DFT results

ZrNiSi2 (Pmm2) | PBEsol | volume: 15 Å³/atom
trigonal Co2Ag2AlAs (P3m1, trigonal) | PBE (remark: doubtful) | largest spin moment on one atom: 0.188 μB
orthorhombic Cd2MnOF4 (Cmcm, orthorhombic) | r2SCAN | largest spin moment on one atom: 4.610 μB
Sr2Ga3Al5 (P2), -1.2% uniaxial strain along [001] | PET-MAD-S 1.6 (machine-learned potential) | energy relative to the unstrained cell: 0.906 meV/atom | uniaxial stress, positive in tension: -1.124 GPa
hexagonal Pr9V4B (P63/mmc, hexagonal) | PBE | lattice constant a: 9.238 Å | lattice constant c: 10.23 Å
orthorhombic Co2SnSi (Imm2, orthorhombic) | PBE | longest distance from Sn to its first shell of neighbours: 2.698 Å
monoclinic Li2TaNbO6 (C2/m, monoclinic) | PBEsol | calculated band gap: 3.7 eV
PTaO4 (Cmmm) | PBEsol | lowest optical phonon at the zone centre (negative if imaginary): 123.0 cm⁻¹
cubic NbSi2 (Fm-3m, cubic) | r2SCAN+rVV10 (remark: doubtful: it includes the strain energy of another functional's geometry) | energy relative to the P6422 structure: 949.4 meV/atom
cubic LaB6 (Pm-3m, cubic) | PBE (remark: without LO-TO splitting) | highest zone-center phonon: 1249 cm-1 [observed: highest zone-centre phonon 1234 cm⁻¹ (powder, Raman scattering)]
Ga4AsP3 (P-43m) | PBE (remark: doubtful) | static dielectric constant: 14
monoclinic MgVAsO6 (Cm, monoclinic), +0.75% uniaxial strain along [001] | r2SCAN | calculated band gap: 2.5 eV